formula  space group  case  functional  remark  result  measured
Li9NS3  Pm-3m  -  HSE  -  computed widest gap near the Fermi level 3.511 eV; computed gap between filled and empty levels 3.511 eV  -
trigonal SrMnTeO6  No. 149  point defect V_O^×, 27-atom cell  r²SCAN  -  computed widest gap near the Fermi level 1.067 eV; computed gap between filled and empty levels 1.067 eV  -
MgCu2SiS4  Pmn21  -  HSE  -  computed widest gap near the Fermi level 3.078 eV; computed gap between filled and empty levels 3.078 eV  band gap 3.2 eV (powder, UV/Vis/NIR diffuse reflectance)
GaP  -  point defect Pt_Ga, 1 in 27  r²SCAN  doubtful: the moment doesn't fit the electron count, so bands are partly filled on this k-mesh  computed widest gap near the Fermi level 0.949 eV; computed gap between filled and empty levels 0.000 eV  undoped GaP (zincblende, F-43m): band gap 2.27 eV (300 K, indirect)
wolframite-type MgWO4  -  point defect Si_W, 1 in 4  HSE  -  computed widest gap near the Fermi level 2.337 eV; computed gap between filled and empty levels 1.962 eV; net spin moment of the cell 2 μB; largest spin moment on one atom 0.671 μB  MgWO4 (P2/c): optical gap 4.17 eV (at an unstated temperature, by ultraviolet–visible spectroscopy, on a sample made by solid-state reaction)
CaSnN2  I-42d  O substituting for N, 1 in 16  HSE  -  computed widest gap near the Fermi level 2.076 eV; computed gap between filled and empty levels 0.000 eV  undoped CaSnN2 (R-3m): band gap 2.3 eV (UV-vis diffuse reflectance)
monoclinic Ba2LaAg5S6  No. 12  point defect Te_S (next to 5 Ag), 1 in 12  HSE  -  computed widest gap near the Fermi level 2.076 eV; computed gap between filled and empty levels 2.076 eV  -
wurtzite-derived Mg2PN3  -  point defect B_P, 1 in 6  HSE  -  computed widest gap near the Fermi level 3.504 eV; computed gap between filled and empty levels 0.386 eV; net spin moment of the cell 1.999 μB; largest spin moment on one atom 0.523 μB  undoped Mg2PN3 (Cmc21): band gap 5.0 eV (powder, diffuse reflectance)
tetragonal Ba3CrO5  No. 140  point defect V_Cr^×, 36-atom cell  PBE0  doubtful  computed widest gap near the Fermi level 1.475 eV  -
monoclinic Ag2H2OFI  No. 4  point defect Cl_F, 1 in 4  GW (G0W0 from r2SCAN)  -  computed widest gap near the Fermi level 2.885 eV; computed gap between filled and empty levels 2.885 eV  -
tetragonal Cd4MnSe4Te  No. 82  -  revM06  -  computed widest gap near the Fermi level 3.116 eV; computed gap between filled and empty levels 3.116 eV; largest spin moment on one atom 4.564 μB  -
trigonal Cd3STe2  No. 156  point defect P_S, 1 in 4  DFT-LDA  -  computed widest gap near the Fermi level 0.206 eV; computed gap between filled and empty levels 0.000 eV  -
monoclinic Sn2Bi3InSe8  No. 12  -  HSE  -  computed widest gap near the Fermi level 0.737 eV; computed gap between filled and empty levels 0.737 eV  -
monoclinic Sr2NiPoO6  No. 12  point defect S_O (5-fold site), 1 in 18  HSE  -  computed widest gap near the Fermi level 0.802 eV; computed gap between filled and empty levels 0.802 eV  -
orthorhombic CdTiO3  No. 26  point defect Zn_Cd (site 1 of 2), 1 in 8  r²SCAN  -  computed widest gap near the Fermi level 2.768 eV; computed gap between filled and empty levels 2.768 eV  undoped CdTiO3 (Pnma): band gap 2.8 eV (powder, diffuse reflectance)
tetragonal Ba4P2S  No. 141  point defect V_Ba^×, 28-atom cell  HSE  -  computed widest gap near the Fermi level 0.835 eV; computed gap between filled and empty levels 0.222 eV; net spin moment of the cell 2 μB  -